Computed values

* Ca3Mg2Li2P4 (space group P-3m1): G0W0+BSE spectral reflectance at 589 nm 24.56 %, index of refraction n for 589 nm light 2.965
* orthorhombic MoBiN3 (space group Ama2): DD-r²SCANH calculated lowest direct bandgap 1.787 eV, optical transition energy (median) 4.361 eV
* tetragonal Ni4Co5 (space group I4/mmm): DFT (r2SCAN) (remark: doubtful: it includes the strain energy of another functional's geometry) heat of formation 0.0 eV atom⁻¹
* cubic MnCrHf2 (space group Fm-3m): DFT (r2SCAN) cell volume per atom 17 Å³ per atom
* rock-salt SrO (space group Fm-3m): MACE-MPA-0 (machine-learned potential) cell volume per atom 18 Å³ per atom; vs experiment: volume = 17.01 Å³/atom (diffraction)
* tetragonal SrHF (space group P4/nmm): DFT (PBEsol) cell volume per atom 16 Å³ per atom
* rhombohedral CdHg3S2Se2 (space group R-3m): MACE-MPA-0 (machine-learned potential) cell volume per atom 23 Å³ per atom
* tetragonal PbHgS2 (space group P-4m2): hybrid DFT (HSE06) lattice parameter along the a axis 4.401 Å, cell parameter along the c axis 6.324 Å, crystallographic density Dx 6.396 g/cm³, mean NN distance 2.653 Å
* rhombohedral LaFI2 (space group R3m): rev-vdW-DF2 (remark: doubtful: two programs disagree under rev-vdW-DF2) conduction-band effective mass 1.59 m₀
* monoclinic InAlN2 (space group P2_1/m): vdW-DF-C09 calculated electronic band gap 0.0 eV; vs experiment: Al0.5In0.5N (alloy, wurtzite, P63mc): optical gap = 2.56 eV (film, sputtered on sapphire, degenerate n-type 10^20-10^21 cm-3, Burstein-Moss shifted)
* trigonal Cu2SrS2 (space group P-3m1): r²SCAN50 calculated lowest direct bandgap 4.991 eV
* PbI2, freestanding sheet, in-plane strain: -1%, biaxial: DFT (r2SCAN) IP 6.6 eV
* tetragonal Li5HCl4 (space group I4/mmm), uniaxially strained by -1% along [110]: SevenNet-0+D3(BJ) (machine-learned potential) cell volume per atom 15 Å³ per atom
* monoclinic GaInS2Se (space group Cm): HSE12 calculated electronic band gap 1.7 eV
* trigonal Al3Ni2Ru4Ti3 (space group P3m1): hybrid DFT (HSE06) calculated electronic band gap 0.0 eV
* tetragonal ZrNCl (space group P4/nmm), with the lattice vectors of UNCl: DFT (PBEsol) mean NN distance 2.462 Å, ⟨dNN⟩ (Zr site, 4-fold coordination) 2.137 Å
* orthorhombic Au3Ti (space group Pmmn): r²SCAN+rVV10 (remark: doubtful: it includes the strain energy of another functional's geometry) heat of formation -0.4 eV atom⁻¹
* α-Si3N4 (space group P31c), +5.4% shear strain between [0001] and [11-20]: hybrid DFT (HSE06) calculated electronic band gap 6.0 eV; vs experiment: unstrained Si3N4 (P31c): optical gap = 5.6 eV (powder, diffuse reflectance edge)
* trigonal Pd2PtCoSi5 (space group P3m1), uniaxially strained by +3% along [0001]: rMS-RPBEl calculated electronic band gap 0.0 eV
* orthorhombic Au2NiCo3Mn2N (space group Fmm2), -2.25% biaxial strain parallel to (001): hybrid DFT (HSE06) calculated electronic band gap 0.0 eV
* monoclinic LuSr2SbO6 (space group C2/m): DFT (r2SCAN) heat of formation -3.0 eV atom⁻¹
* rhombohedral Pb4SO7 (space group R3): DFT (PBEsol) lattice parameter along the a axis 7.877 Å, cell parameter along the c axis 9.239 Å, crystallographic density Dx 9.762 g/cm³, mean NN distance 2.220 Å
* cubic TaHfF6 (space group Fm-3m): PET-OMat-S (machine-learned potential) lowest Γ-point phonon frequency excluding acoustic modes (imaginary reported as negative) 63.65 cm^-1
* trigonal Al2B6N5P3 (space group P3m1), uniaxially strained by +2% along [1-100]: DFT (PBEsol) strain energy 3.416 meV atom⁻¹, uniaxial stress σ (positive in tension) 5.091 GPa
* cubic Fe3As (space group Pm-3n): DFT (PBEsol) (remark: without LO-TO splitting) maximum zone-center phonon frequency (no LO-TO splitting) 378 cm^-1
* tetragonal AlCuNiCo (space group P4mm), with the lattice vectors of RuNiCuAl: DFT (PBEsol) calculated electronic band gap 0.0 eV
* monoclinic Ta2MoSe4 (space group C2/m): DFT (r2SCAN) ⟨dNN⟩ (Mo site, 6-fold coordination) 2.595 Å
* orthorhombic ZnCu2SiS2Se2 (space group Fmm2), pressurized to 8 GPa: DFT (r2SCAN) cell volume per atom 18 Å³ per atom
* C38H40Cl6N6O2S2 (space group P-1), at 1 GPa: rVV10 (remark: doubtful) conduction-band effective mass 1.00 m₀
* tetragonal GaAl4N5 (space group I-4m2): DFT (r2SCAN) cell volume per atom 11 Å³ per atom
* cubic PdCs2H6 (space group Fm-3m): DFT (PBEsol) heat of formation -0.3 eV atom⁻¹
* monoclinic Rh4Co4W (space group Cm), -1% biaxial strain parallel to (100): hybrid DFT (HSE06) calculated electronic band gap 0.0 eV